When AuInSeTe (space group P3m1) (at 6 GPa) is calculated with HSE06, the computed band gap is 0.00 eV.
When lithium aluminum oxide (LiAlO2) (space group R-3m) is calculated with GW (G₀W₀@PBE), the computed smallest direct gap is 6.052 eV.
We ran PBEsol on Na6CS (space group Pmmm) and found that its volume is 26.3 Å³ per atom.
When IrCu5 intermetallic (space group R-3m) is calculated with MACE-MPA-0 (machine-learned potential), the formation energy is 0.38 eV per atom.
When a freestanding sheet of BiSbSe3 is calculated with PBE0@PBE (remark: doubtful), the ionization energy is 6.40 eV.
When NiSi (space group Pmmn) (+2.4% biaxial strain in the (100) plane) is calculated with PET-MAD-S 1.6 (machine-learned potential) (remark: without LO-TO splitting), the highest zone-center phonon is 389 cm⁻¹. In the lab, NiSi (Pnma) shows a highest zone-centre phonon of 398 cm⁻¹ (film, Raman scattering at room temperature).
We ran PET-OMat-S (machine-learned potential) on RuCoNiSi6 (space group P3m1) (+2% uniaxial strain along [11-20]) and found that its volume is 13.9 Å³ per atom.
When WMo3Se2Te6 (space group P3m1) (+1.5% axial strain in the [1-100] direction) is calculated with rev-vdW-DF2, the hole mass (harmonic mean over directions) is 1.621 m_e, the energy relative to the unstrained cell is 2.057 meV/atom and the uniaxial stress, positive in tension is 1.874 GPa.
We ran PBEsol on rhombohedral LaGaO3 ((0001)-plane biaxial strain: +1.5%) and found that its lowest optical phonon at the zone centre (negative if imaginary) is 50.29 cm⁻¹.
When InGa7Se4S4 (space group Cm) is calculated with PET-OMAD-S+D3(BJ) (machine-learned potential), the volume is 22.2 Å³ per atom.
We ran HSE06@PBE on AlBiO4 (space group P3121) and found that its computed smallest direct gap is 2.884 eV.
We ran EAM (force field) on Mo7Ag intermetallic (space group C2/m) and found that its volume is 16.0 Å³ per atom.
When Ti2PtPdSi2 (space group Pmn21) (+2.4% uniaxial strain along [001], other dimensions held) is calculated with r2SCAN, the mean distance to the nearest neighbour is 2.506 Å, the shortest distance from Ti to its first shell of neighbours is 2.649 Å and the longest distance from Ti to its first shell of neighbours is 3.380 Å.
We ran PBE on a freestanding sheet of WSSe (-2.4% in-plane biaxial strain) (remark: doubtful) and found that its electron affinity is 3.84 eV.
When ZrVSiGe (space group Pmm2) ((001)-plane biaxial strain: +2.4%) is calculated with PBEsol, the computed band gap is 0.00 eV.
When barium zirconium tin oxide (Ba6ZrSnO2) (space group P4/mmm) (+2% axial strain in the [001] direction) is calculated with PET-MAD-S 1.6 (machine-learned potential), the volume is 33.5 Å³ per atom.